First-principles data

| crystal | space group | system | lab value | functional | volume [Å³ per atom] |
|---|---|---|---|---|---|
| tetragonal AlBP2 | P-4m2 | - | - | optB88-vdW | 16 |
| MgZn2Se3 | I-4m2 | - | - | PET-OMat-S (machine-learned potential) | 25 |
| tetragonal Al3IrNiRu | P4mm | - | - | PET-OMAD-S (machine-learned potential) | 13 |
| CuAu-ordered GaP0.5As0.5 | P-4m2 | under biaxial strain of -3% in the (001) plane | - | PET-OMAD-S (machine-learned potential) | 21 |
| WNbMo2 | Fm-3m | - | - | GGA-PBE | 16 |
| antifluorite K2Te | - | - | volume 45.15 Å³/atom (diffraction) | WC | 45 |
| c-BP | - | +2% uniaxial deformation along [111] | unstrained BP (F-43m): volume 11.68 Å³/atom (diffraction) | SevenNet-l3i5+D3(BJ) (machine-learned potential) | 11 |
| Li8SnO6 | R-3 | - | volume 8.77 Å³/atom (diffraction) | PET-MAD-S 1.6 (machine-learned potential) | 9 |
| cubic LaPb3 | Pm-3m | - | volume 30.16 Å³/atom (diffraction) | GGA-PBE | 31 |
| antifluorite Li2Se | - | 6 GPa | Li2Se (Fm-3m) at ambient pressure: volume 18.05 Å³/atom (diffraction) | vdW-DF-cx | 16 |
| WC-type NNb | - | - | volume 10.44 Å³/atom (diffraction) | r²SCAN | 11 |
| tetragonal N2Sr2Zn | I4/mmm | - | volume 19.24 Å³/atom (diffraction) | GGA-PBEsol | 19 |